Simulation summary

Task: estimate the PBE+D3(BJ) result for Ge-site Sb in rutile GeO2 (1 out of 8).
Answer: calculated largest energy gap near the Fermi level 0.903 eV and calculated gap between the highest occupied and lowest unoccupied levels 0.000 eV
Experiment gives undoped GeO2 (rutile, P42/mnm) a band gap of 4.68 eV (10 K, optical absorption).

Task: estimate the DFT-LDA result for BaSr2Nb3O9 [P-3m1].
Answer: mean density of states in a window of roughly ±0.4 eV centred on EF 0.235 states/eV per atom

Task: estimate the PBEsol+D3(BJ)-ATM result for a (11-20)-oriented ordered Ge0.75Si0.25 surface [R3m, #160] (H-terminated 9.8 Å slab).
Answer: VBM depth below vacuum 4.34 eV

Task: estimate the DFT (PBEsol) result for Nb-site Ti in NbC [I4/mmm, #139] ((001)-oriented, in-plane biaxial strain of -0.8%, 1 of 16 sites doped).
Answer: substitution energy -0.72 eV

Task: estimate the optB88-vdW result for a neutral Si vacancy (site 4 of 7) in Ta2W2GeSi7 [Imm2, #44] (24-atom cell, chemical potentials of the pure elements) (remark: doubtful: it includes the strain energy of another functional's geometry).
Answer: E_form 2.48 eV

Q: What does DFT (PBE) give for a (111) film of Ag (about 10 Å thick)?
A: The mean density of states in a window of roughly ±0.2 eV centred on EF is 0.299 states/eV per atom.

Q: What does DFT (PBEsol) give for a film with its surfaces parallel to the (100) planes of GaAl2As3 (t_film ≈ 8 Å, surface ∥ parent {110}_cubic, outermost As → P)?
A: The calculated minimum direct energy gap is 1.567 eV.

Q: What does DFT (PBE) give for Ag-site Cd in RuNiAgAl2 [I4mm, #107] (1 out of 5)?
A: The mean density of states in a window of roughly ±0.4 eV centred on EF is 0.388 states/eV per atom.

Task: estimate the DFT (PBE) result for a (001)-oriented alpha-PbF2 surface [Pnma, #62] (thickness t = 11.7 Å).
Answer: average nearest-neighbor distance ⟨dNN⟩ 2.397 Å, vertical distance between the film's topmost and bottommost nuclei 9.920 Å and shortest interatomic contact 2.277 Å

Q: What does DFT (PBE) give for WSiC2 [P63mc, #186] (remark: doubtful: it includes the strain energy of another functional's geometry)?
A: The heat of formation is 0.31 eV atom⁻¹.

Task: estimate the r2SCAN meta-GGA result for Al substituting for Si in α-quartz SiO2 [P3221] (1 in 9).
Answer: total magnetization of the cell 1 μB and largest single-site spin moment (m_max) 0.221 μB

Task: estimate the DFT (PBE) result for a neutral Na vacancy in Na2LiF3 [P-3m1, #164] (24-site supercell).
Answer: calculated largest energy gap near the Fermi level 6.810 eV and calculated gap between the highest occupied and lowest unoccupied levels 0.000 eV

Task: estimate the revPBE+D3(BJ) result for a (11-20)-oriented AuAlTe2 surface [R3m, #160] (thickness t = 6.7 Å).
Answer: work function 4.66 eV

Task: estimate the r2SCAN meta-GGA result for a B substitutional in a sheet of C (3.12% B doping) (remark: doubtful).
Answer: work function 5.09 eV

Task: estimate the DFT (PBE) result for a neutral Si vacancy (site 3 of 3) in ZrSi3O8 [P3, #143] (36-site supercell).
Answer: total magnetization of the cell 2 μB and largest single-site spin moment (m_max) 0.627 μB

Q: What does DFT (PBEsol) give for TaSi2 [P3112]?
A: The mean density of states in a window of roughly ±0.4 eV centred on EF is 0.307 states/eV per atom.

Q: What does HSE06 hybrid DFT give for Cd4SSe2Te [P3m1]?
A: The calculated largest energy gap near the Fermi level is 0.948 eV and the calculated gap between the highest occupied and lowest unoccupied levels is 0.948 eV.

Task: estimate the HSE06@PBE result for a (100)-oriented Ga2AlAs3 surface [Imm2, #44] (thickness t = 8.1 Å).
Answer: E_vac − E_CBM 3.79 eV

Q: What does r2SCAN meta-GGA give for In-site Sn in LuPdIn [P-62m, #189] (11.1% Sn doping)?
A: The mean density of states in a window of roughly ±0.4 eV centred on EF is 0.505 states/eV per atom.

Q: What does PET-OMat-S (machine-learned potential) give for BiSeCl [Pnma, #62]?
A: The heat of formation is -0.76 eV atom⁻¹.

Task: estimate the DFT (PBEsol) result for Te-site As in CdTe [P3m1, #156] (1 out of 18).
Answer: substitution energy 1.40 eV

Q: What does DFT (PBE) give for a (010)-oriented C54 TiGe2 surface [Fddd, #70] (thickness t = 10.7 Å) (remark: doubtful: it includes the strain energy of another functional's geometry)?
A: The surface energy per unit area is 1.26 J/m2.

Task: estimate the DFT (PBEsol) result for a (11-20)-oriented hexagonal TaB2 surface (thickness t = 9.3 Å).
Answer: average nearest-neighbor distance ⟨dNN⟩ 1.978 Å, vertical distance between the film's topmost and bottommost nuclei 7.739 Å and shortest interatomic contact 1.745 Å

Task: estimate the DFT (PBEsol) result for Al substituting for Mg (site 1 of 2) in Mg3ZnO4 [Cmmm] (1 in 18).
Answer: lattice parameter along the a axis 5.991 Å, b-axis length 8.487 Å, c 3.001 Å, average distance from the dopant site to its 6 nearest neighbors 1.982 Å and ΔV/V (per-atom volumes) 0.987 %